27H-SiC (space group P3m1), +0.5% biaxial strain in the (0001) plane by DFT-r2SCAN => calculated band gap Eg 2.3 eV; vs observed: unstrained SiC (4H, P63mc): band gap = 3.23 eV (approximate)
CuGaP2Se6 (space group P-31c), on the lattice of AgGaP2Se6 by evGW@r²SCAN => calculated band gap Eg 1.1 eV
alpha-cristobalite germania, [100]–[001] shear strain: +3.6% by DFT-HSE06 => calculated band gap Eg 5.5 eV; vs observed: unstrained GeO2 (amorphous): optical gap = 5.6 eV (absorption edge, fused glass)
La2NiAlO6 (space group R-3), spins alternating (10-11) planes by HISS => calculated band gap Eg 2.9 eV
Ni2RhRu7 (space group No. 156) by optB86b-vdW => calculated band gap Eg 0.0 eV
Zn4SeSTe2 (space group No. 5) by DFT-HSE06 => calculated band gap Eg 2.3 eV
Al5Ni4Ti (space group No. 123) by DFT-HSE06 => calculated band gap Eg 0.0 eV
TiZr3O8 (space group No. 215) by HSE12 => calculated band gap Eg 5.7 eV
Ca2TlKBr6 (space group No. 146), fixed KTlPb2Br6 cell by sX-LDA => calculated band gap Eg 4.8 eV
α-strontium aluminate by DFT-HSE06 => calculated band gap Eg 6.0 eV; vs observed: optical gap = 6.5 eV (onset of fundamental absorption in VUV spectra)
Sn4Ge2STe5 (space group No. 156) by DFT-HSE06 => calculated band gap Eg 0.5 eV
MgHf4InC2 (space group P-6m2) by DFT-r2SCAN => calculated band gap Eg 0.0 eV
C5H5I3GaN (space group No. 14) by HSE06+D3(BJ) => calculated band gap Eg 4.0 eV
VGe2 (space group I4/mmm) by r²SCAN+D3(BJ) => calculated band gap Eg 0.0 eV
Al8P5As3 (space group No. 38), Amm2-ordered, unlike-pair fraction 38% by HISS => calculated band gap Eg 2.4 eV
LaHBrI (space group No. 164), fixed YHBrI cell by evGW0@r²SCAN => calculated band gap Eg 5.5 eV
Pb5Ge6C (space group No. 6) by DFT-HSE06 => calculated band gap Eg 0.0 eV
Pb4SnSe2Te3 (space group R-3m), +1.5% biaxial strain in the (0001) plane by DFT-HSE06 => calculated band gap Eg 0.6 eV
Si4CSn2Ge (space group No. 1), Cm-ordered, unlike-pair fraction 67% by DFT-HSE06 => calculated band gap Eg 0.0 eV
B8P6SbAs (space group No. 38) by DD-RSH-CAM => calculated band gap Eg 1.7 eV
Ni2CrMn5Mo4 (space group No. 12) by DFT-HSE06 => calculated band gap Eg 0.0 eV
Zn2Pb3S2Te3 (space group No. 44) by DFT-HSE06 => calculated band gap Eg 0.6 eV
Sc4GaC2Pb (space group No. 187) by r²SCAN-L => calculated band gap Eg 0.0 eV
In3Au3Ni3Pd (space group No. 156), (0001) in-plane biaxial strain of -2.4%, no out-of-plane cell relaxation by AM05 => calculated band gap Eg 0.0 eV